Simulation summary

compound & symmetry & case & theory & remark & result & measured \\
\hline
KCrSe2 & R-3m & - & PW91 & - & theoretical bandgap energy 0.9 eV & - \\
hcp Ta & - & - & EAM (force field) & doubtful: it relaxed to a cell whose proportions differ from the given one's by over 8% & volume 18 A^3/atom & Ta (P-421m): volume = 18.41 Å³/atom (diffraction) \\
SnCdSSe & R3m & same cell size and shape as SnGeSSe & rSCAN & - & theoretical bandgap energy 0.4 eV & - \\
Er & P6_3/mmc & - & r²SCAN & not the ground state & magnetic moment per atom 3.5 Bohr magnetons per atom & saturation moment per atom = 9.1 μB (low-temperature saturation magnetization) \\
Co2Al5 & C2/m & - & rev-vdW-DF2 & - & near-Fermi-level density of states (DOS, window half-width ≈ 0.2 eV) 0.407 states/eV per atom & - \\
In3Ga3PAs5 & Pmm2 & uniaxially strained by +0.75% along [001] & r²SCAN & - & a-axis lattice constant 4.124 Å; b 12.35 Å; c 5.921 Å; density 5.282 g/cc; average nearest-neighbor distance ⟨d_NN⟩ 2.489 Å; smallest first-neighbour distance of gallium 2.399 Å & - \\
rock-salt HfC & Fm-3m & - & revPBE & - & volume 13 A^3/atom & - \\
L10 PdFe & P4/mmm & - & CHGNet 0.3.0 (machine-learned potential) & doubtful: it relaxed to a cell whose proportions differ from the given one's by over 8% & bulk modulus B_0 121 GPa & - \\
B2 NiAl & Pm-3m & - & DFT-LDA & - & near-Fermi-level density of states (DOS, window half-width ≈ 0.2 eV) 0.395 states/eV per atom; ⟨v_F⟩ 7.245 10⁵ m/s & - \\
CuCdGaO3 & P3m1 & - & AM05+U & - & volume 11 A^3/atom & - \\
YSc2AlN4 & Cm & (001) biaxial strain, ε = -1% & GGA-PBEsol & - & longest Sc–neighbour distance in the first coordination sphere 2.526 Å; strain perpendicular to the (001) plane 1.047 % & - \\
TiNbO4 & I-4m2 & +1.2% biaxial strain in the (001) plane & rSCAN & - & near-Fermi-level density of states (DOS, window half-width ≈ 0.2 eV) 0.456 states/eV per atom; spin polarisation of the electronic states near the Fermi level 68.79 %; largest single-site spin moment (m_max) 0.440 Bohr magnetons & - \\
ordered Ge0.5Si0.5O2 & Cmmm & same cell size and shape as SnSiO4 & GGA-PBEsol & doubtful & average high-frequency dielectric constant 4.659 & - \\
bronze-phase TiO2 & - & uniaxially strained by +2.4% along [001] & GGA-PBE & - & a-axis lattice constant 12.22 Å; b 3.743 Å; c 6.785 Å; density 3.590 g/cc; average nearest-neighbor distance ⟨d_NN⟩ 1.863 Å; smallest first-neighbour distance of titanium 1.782 Å & TiO2 (C2/m): a = 12.179, b = 3.741, c = 6.525 Å (powder, diffraction, on the paper's own axes); unstrained TiO2 (TiO2(B), monoclinic, C2/m): density = 3.73 g/cm³ \\
Mg2TlGaI8 & Cmmm & - & GGA-PBEsol & - & density 5.049 g/cc; average nearest-neighbor distance ⟨d_NN⟩ 2.899 Å; a-axis lattice constant 9.687 Å; b 10.03 Å; c 9.062 Å; mean distance between the gallium site and the 6 closest atoms 2.854 Å & - \\
Ga3AlP3Sb & Pmm2 & - & GFN1-xTB (tight binding) & - & volume 23 A^3/atom & - \\
MgIn2GeO6 & P-6m2 & under an applied pressure of 4 GPa & HSE06@PBE & - & theoretical minimum direct band gap 2.021 eV & - \\
ordered SnS0.5Se0.5 & Pmn2_1 & uniaxially strained by -1% along [001] & HSE & - & theoretical minimum direct band gap 1.440 eV & - \\
WAl2 & Cmmm & - & LAK & - & near-Fermi-level density of states (DOS, window half-width ≈ 0.2 eV) 0.551 states/eV per atom & - \\
In2S3 & R-3c & (0001) biaxial strain, ε = +2.4% & MACE-MPA-0 (machine-learned potential) & without LO-TO splitting & highest Γ-point phonon frequency 293 cm⁻¹ & unstrained In2S3 (tetragonal defect spinel, I41/amd): highest zone-centre phonon = 367 cm⁻¹ (Raman scattering) \\
InGa5As5Sb & P3m1 & (0001) biaxial strain, ε = -1.2% & r²SCAN & - & a-axis lattice constant 4.053 Å; c 20.47 Å; density 5.474 g/cc; average nearest-neighbor distance ⟨d_NN⟩ 2.480 Å; smallest first-neighbour distance of indium 2.563 Å; longest In–neighbour distance in the first coordination sphere 2.643 Å & - \\
PbSnSSe & Pmm2 & uniaxially strained by -1.5% along [001] & GGA-PBEsol & - & volume 26 A^3/atom & - \\
Co3NiSi8 & I4/mmm & (001) biaxial strain, ε = -1% & GGA-PBE & - & strain perpendicular to the (001) plane 1.259 % & - \\
ordered Hf0.5Zr0.5O2 & P-4m2 & +4.5% shear, axes [001] and [110] & GGA-PBEsol & - & energy difference ΔE with respect to the unstrained lattice 2.126 meV atom⁻¹; shear stress σ_s 1.410 GPa & - \\
Hf4C3N & R-3m & - & r²SCAN & doubtful: it includes the strain energy of another functional's geometry & formation energy -1.4 eV/atom & - \\
Y3TlZnP4 & P-43m & under an applied pressure of 1 GPa & GGA-PBE & - & volume 30 A^3/atom & - \\
Na2Mn3Ge5O14 & P-1 & - & PBE+U & - & largest single-site spin moment (m_max) 4.600 Bohr magnetons & - \\
CaMn3Ni4O12 & Im-3 & - & PBE+U & - & magnetic moment per atom 0.8 Bohr magnetons per atom & - \\
InGa3As2Sb2 & Pm & +1.12% shear, axes [001] and [010] & revPBE & doubtful & near-Fermi-level density of states (DOS, window half-width ≈ 0.2 eV) 0.060 states/eV per atom & - \\
ordered ZnS0.5Se0.5 & P-4m2 & (001)-plane biaxial strain: +2.25%, cell clamped out of plane & r²SCAN & - & energy difference ΔE with respect to the unstrained lattice 8.956 meV atom⁻¹; average in-plane normal stress (+ tensile, − compressive) 3.057 GPa & - \\
Rh3Ag3Sb2 & P4mm & - & MACE-MPA-0 (machine-learned potential) & - & formation energy -0.1 eV/atom & - \\
ordered AlP0.5As0.5 & R3m & - & r²SCAN & - & conduction-band effective mass 0.32 m_0 & - \\